First-principles data

[PET-OMat-S (machine-learned potential)] Zr4TiAg (space group #123): bulk modulus K = 93 GPa
[PET-OMat-S (machine-learned potential)] Ta2Nb2AsP3 (space group #8): bulk modulus K = 189 GPa
[MACE-MPA-0 (machine-learned potential)] Sn4Se7S (space group #160): bulk modulus K = 34 GPa
[PET-OMat-S (machine-learned potential)] CdZnPbO4 (space group Imma): bulk modulus K = 114 GPa
[r2SCAN] RhGa2 (space group I4/mcm) (remark: doubtful): bulk modulus K = 134 GPa
[PET-MAD-S 1.6 (machine-learned potential)] Ti2NbC2Si (space group #187): bulk modulus K = 189 GPa
[PBEsol] V2Mn3Al (space group #65) (remark: doubtful): bulk modulus K = 217 GPa
[r2SCAN] La2P (space group #58): bulk modulus K = 33 GPa
[HSE06] BeZnCdS2Se (space group P21): bulk modulus K = 72 GPa
[PET-OMAD-S (machine-learned potential)] Sn3Pb (space group #221): bulk modulus K = 51 GPa
[PBEsol] GeHfO4 (space group #65): bulk modulus K = 226 GPa; vs experimental value: GeHfO4 (I41/a): bulk modulus = 242 GPa (high-pressure angle-dispersive powder X-ray diffraction)
[GFN1-xTB (tight binding)] Pb3CdTe4 (space group P4/mmm): bulk modulus K = 82 GPa
[PBEsol] Nb2V3Al (space group #166): bulk modulus K = 183 GPa
[PBEsol] Ni6Zn2N (space group Fm-3m): bulk modulus K = 210 GPa
[HSE06] SnGe4C (space group #156): bulk modulus K = 75 GPa
[PBEsol] WRu2Cu (space group #40): bulk modulus K = 297 GPa
[PBEsol] Cu2ZnBr4 (space group #121): bulk modulus K = 24 GPa
[r2SCAN] Mn3Co4Ge2 (space group P-3m1): bulk modulus K = 139 GPa
[rVV10] Sn2ZrS4Te2 (space group #156): bulk modulus K = 33 GPa
[PBEsol] LaNi3Cu2 (space group #65): bulk modulus K = 138 GPa
[PBEsol] Ca4Zn2NiRu3 (space group #8): bulk modulus K = 81 GPa
[PET-OMAD-S (machine-learned potential)] Cu2GaAlO4 (space group #164): bulk modulus K = 171 GPa
[HSE06] MgYZn2Al (space group #119): bulk modulus K = 68 GPa
[PBEsol] Al7P6As (space group #160): bulk modulus K = 85 GPa
[HSE06] Sr2SnSiGe (space group #6): bulk modulus K = 38 GPa
[PBEsol] B5As2P3 (space group R3m): bulk modulus K = 157 GPa
[PET-OMAD-S (machine-learned potential)] Mg2Pt4Ag2B (space group #139): bulk modulus K = 155 GPa
[r2SCAN] Ga3NPAs (space group #44): bulk modulus K = 102 GPa
[PBEsol] Li3PSe4 (space group P-43m): bulk modulus K = 9 GPa
[PBEsol] MgLaIr2Ge2 (space group #164): bulk modulus K = 121 GPa
[r2SCAN] tin dioxide (space group #70): bulk modulus K = 165 GPa; vs experimental value: SnO2 (P42/mnm): bulk modulus = 212.3 GPa (single crystal, 298 K, ultrasonic pulse superposition)
[EAM (force field)] Pt2AgAu5 (space group #139): bulk modulus K = 176 GPa